{"formula": "silver gallium chloride (AgGaCl₄)", "sg": "C2/m, monoclinic", "xc": "PBE+D3(BJ)", "average nearest-neighbor distance at the 6-coordinate Ag site [Å]": 2.742}
{"formula": "intermetallic CoNi₃AgCd₃", "sg": "P4mm, tetragonal", "xc": "PET-OMat-S (machine-learned potential)", "compression modulus [GPa]": 93}
{"formula": "zinc-blende GaAs", "sg": "F4̄3m, cubic", "xc": "r2SCAN+D3(BJ)", "calculated lowest direct band-gap energy E_dir [eV]": 1.076, "measured": "band gap 1.42 eV (300 K, bulk)"}
{"formula": "Ti3CoNi4Si4", "sg": "Pm", "xc": "DFT (r2SCAN)", "average volume per atom [Å3/atom]": 12.4}
{"formula": "intermetallic Fe₃Pd", "sg": "P3̄m1, trigonal", "xc": "PET-OMat-S (machine-learned potential)", "lowest ω_opt(Γ) (< 0 if imaginary) [cm⁻¹]": 25.83}
{"formula": "ZrTi7N4", "sg": "Amm2", "case": "-1% uniaxial strain along [001]", "xc": "RPBE", "average volume per atom [Å3/atom]": 13.1}
{"formula": "Sb₂Te₂S", "case": "2D sheet", "xc": "DFT (PBE)", "E_vac − E_VBM [eV]": 5.03}
{"formula": "TiSi₂NbC₄", "sg": "P3m1, trigonal", "case": "(0001)-plane biaxial strain: -2.4%, cell clamped out of plane", "xc": "DFT (PBEsol)", "DOS within ~0.2 eV of EF [states/eV per atom]": 0.309, "average in-plane normal stress (+ tensile, − compressive) [GPa]": -12.56}
{"formula": "tin molybdenum sulfide (SnMoS₄)", "sg": "P6̄m2, hexagonal", "case": "under biaxial strain of -1.2% in the (0001) plane", "xc": "vdW-DF-C09", "strain energy Es [meV atom⁻¹]": 4.426, "average in-plane normal stress (+ tensile, − compressive) [GPa]": -3.046}
{"formula": "hafnium tin oxide (Hf₃SnO₈)", "sg": "P4̄m2, tetragonal", "case": "P = 6 GPa", "xc": "DFT (r2SCAN)", "unit-cell parameter a [Å]": 3.536, "c lattice constant [Å]": 10.34, "density [g/cm3]": 10.05, "mean nearest-neighbor separation [Å]": 2.035}
{"formula": "scandium aluminum oxide (ScAlO₃)", "sg": "R32, rhombohedral", "xc": "DFT (LDA)", "lowest ω_opt(Γ) (< 0 if imaginary) [cm⁻¹]": 214.4, "orientationally averaged electronic relative permittivity εr,∞": 4.133, "isotropically averaged refractive index n(λ → ∞)": 2.033, "ne − no": -0.067}
{"formula": "CoAuZn2", "sg": "P4/mmm", "xc": "DFT (PBEsol)", "density [g/cm3]": 12.10, "mean nearest-neighbor separation [Å]": 2.542, "unit-cell parameter a [Å]": 3.044, "c lattice constant [Å]": 5.728, "average nearest-neighbor distance at the 12-coordinate Co site [Å]": 2.647}
{"formula": "CuPt-ordered Ga₂PAs", "xc": "DFT (PBE)", "average volume per atom [Å3/atom]": 22.2}
{"formula": "SnSiO₄", "sg": "C2, monoclinic", "case": "P = 1.5 GPa", "xc": "PBE0@PBE", "calculated energy band gap [eV]": 5.42}
{"formula": "cadmium zinc chloride (CdZnCl₄)", "sg": "I4̄, tetragonal", "xc": "DFT (PBE)", "calculated energy band gap [eV]": 3.60}
{"formula": "B1 YS", "xc": "DFT (PBEsol)", "elastic stiffness coefficient c44 [GPa]": 23.61, "Tm [K]": 2551, "polycrystalline Poisson's ratio ν (Hill average)": 0.302, "polycrystalline longitudinal elastic wave velocity vl [km s⁻¹]": 5.815, "isotropic aggregate VS [km s⁻¹]": 3.096, "elastic Debye temperature θD [K]": 377.3, "measured": "C44 30 GPa, melting point 2040 °C, Poisson's ratio 0.284 (NaCl type, polycrystal), longitudinal speed of sound 5794 m/s, or 5.794 km/s (NaCl type, polycrystal), transverse speed of sound 3.18 km/s (from the elastic constants, on a single crystal), Debye temperature 387 K (NaCl structure, from elastic constants)"}